| Crystal | Symmetry | Case | Method | Cell volume per atom [A^3/atom] | measured |
|---|---|---|---|---|---|
| B2 ZrCo | Pm-3m, no. 221 | spin-paired calculation | r2SCAN | 15.8 | ZrCo (Pm-3m): volume 16.09 Å³/atom (diffraction) |